Calculated properties

Pt3SeS5 in R3, sheet, 2 layers
functional: PBE+D3(BJ)
calculated Eg^dir: 0.714 eV

ordered Sn₀.₅Ge₀.₅O₂ in Cmmm
functional: rigid-ion Morse (force field)
bulk modulus: 247 GPa

γ-HMnO₂ in P2₁/c, neutral vacancy on the O sublattice (3-fold site), 32-atom cell
functional: r²SCAN+rVV10
net spin magnetic moment per cell: 0.000 Bohr magnetons
maximum site-projected spin moment: 3.777 Bohr magnetons

hcp Al
functional: MACE-MPA-0 (machine-learned potential)
atomic volume: 16.5 Å^3/atom
experiment: Al (Fm-3m): volume 16.60 Å³/atom (diffraction)

Al₂Ga₂InAs₅ in Cm
functional: PET-MAD-S 1.6+D3(BJ) (machine-learned potential)
E_f: -0.48 eV atom⁻¹

ordered Mg₀.₅Zn₀.₅O in R-3m, N-for-O substitution, under +2.4% of biaxial strain in the (0001) plane ({111} on the underlying cubic axes), 1 in 14
functional: WC
ΔE_sub: 4.89 eV

Bi₂AuAgK₄ in C2/m
functional: r2SCAN
effective mass of electrons: 0.24 m₀

W₂C in Pbcn, (010) face, 12.1 Å film
functional: PBEsol
calculated band-gap energy: 0.00 eV
experiment: bulk W2C (orthorhombic, Pbcn): band gap 0 eV (metallic, no gap)

Ti₂Ba₂S₅O in I4/mmm
functional: MACE-MPA-0 (machine-learned potential)
atomic volume: 21.0 Å^3/atom

ZB GaAs, (110) face, 4.1 Å film
functional: PBE
surface energy per unit area: 0.44 J/m^2
experiment: surface energy 0.76 J/m² ((110) face, fracture surface energy)

BiSbSe₃ in Pnma, (100) face, 5.8 Å film
functional: WC
electron affinity χ: 4.44 eV

Zn₆Sr₃As₂PSb₃ in P31m
functional: PBEsol
near-Fermi-level density of states (DOS, window half-width ≈ 0.4 eV): 0.065 states/eV per atom
excess enthalpy over a mechanical mixture of P3m1 SrZn₂AsSb and P3m1 SrZn₂PSb: -0.441 meV atom⁻¹

WTaGeSi₃ in Amm2
functional: SevenNet-l3i5 (machine-learned potential)
bulk modulus: 202 GPa

Mg3Zn5O8 in Imm2
functional: r2SCAN
unit-cell edge length a: 6.526 Å
lattice parameter b: 7.787 Å
unit-cell parameter c: 7.788 Å

ordered Ge₀.₅Si₄.₅C in Pm, P-for-Si substitution (site 3 of 9), 1 in 18
functional: LDA
near-Fermi-level density of states (DOS, window half-width ≈ 0.4 eV): 0.133 states/eV per atom

In₂Al₂GaSb₅ in Cm
functional: PET-OMAD-S (machine-learned potential)
polycrystalline P-wave velocity: 3.850 km/s
polycrystalline transverse sound velocity: 2.125 km/s
θD from elastic constants: 224.4 K

HfTiNi2Sn2 in Pmn21, As substituting for Sn (next to 4 Hf, 4 Ni and 2 Ti), 1 in 8
functional: PBE
unit-cell edge length a: 4.247 Å
lattice parameter b: 8.492 Å
unit-cell parameter c: 6.014 Å
doped-site bond distance d_avg, averaged over the 10 nearest neighbours: 2.804 Å
relative change in mean atomic volume: -1.644 %

IrTi₂ZrHf₄Si₈ in Pm, Na-for-Hf substitution (site 3 of 4), 12.5% Na
functional: r2SCAN
near-Fermi-level density of states (DOS, window half-width ≈ 0.4 eV): 0.381 states/eV per atom

HfSeTe, I-for-Te substitution in a sheet, 8.33% I
functional: SCAN
remark: doubtful
work function: 4.66 eV

Bi₂Sb₂Se₃Te₃ in Cm
functional: PBE
remark: doubtful
mh* (harmonic average over directions): 0.394 m₀

Ti₃ZrS₂O₆ in C2/m
functional: PBE+U
remark: doubtful: the cell and its end members may not have kept one structure
excess enthalpy over a mechanical mixture of Cmmm ZrTi₃O₈ and Cmmm ZrTi₃S₈: 176.5 meV atom⁻¹

NiCo₂TiSi₅ in Imm2, neutral vacancy on the Si sublattice (next to 3 Co, 1 Ni and 6 Si), 36-atom cell, from the pure elements
functional: PBEsol
E_form: 2.68 eV

WMoN2 in P3m1, Ti substituting for W (site 2 of 2), 1 in 8
functional: PBE+rVV10L
remark: doubtful: it includes the strain energy of another functional's geometry
ΔE_sub: -2.87 eV

VTiSi₄ in F222, (110) face, 4.1 Å film
functional: PET-MAD-S 1.6 (machine-learned potential)
surface energy per unit area: 1.99 J/m^2

Cd₂MgS₃ in Imm2, (010) face, 12.2 Å film
functional: PBE
remark: doubtful: it includes the strain energy of another functional's geometry
surface energy per unit area: 0.40 J/m^2

CdPdCa₂ in Amm2, (010) face, 4.2 Å film
functional: PBE
work function: 2.87 eV

In2Ga2P3As in Amm2
functional: PBE
excess enthalpy over a mechanical mixture of Amm2 In₄P₃As and Amm2 Ga₄P₃As: 24.12 meV atom⁻¹

alpha-Sn in Fd-3m, (110) face, 9.4 Å film, hydrogen-capped
functional: PBE
surface energy referenced to the bulk and molecular H₂: 0.451 J/m^2

Al₂CuRu in P4/mmm
functional: r2SCAN
E_f: -0.57 eV atom⁻¹

ordered Ge₀.₇₅Si₀.₂₅ in P3m1, neutral vacancy on the Ge sublattice (site 4 of 9), 36-atom cell
functional: PBE
average nearest-neighbor outward relaxation at the defect site: -0.359 Å
maximum host-atom displacement Δr_max: 0.433 Å

ordered Sn₀.₁Si₀.₄Ge₀.₅ in Cm
functional: LDA
unit-cell edge length a: 13.15 Å
lattice parameter b: 3.968 Å
unit-cell parameter c: 9.721 Å

MoTiHf₂Si₄ in Pm, Sn-for-Si substitution (site 4 of 4), 1 in 16
functional: TPSS
near-Fermi-level density of states (DOS, window half-width ≈ 0.4 eV): 0.549 states/eV per atom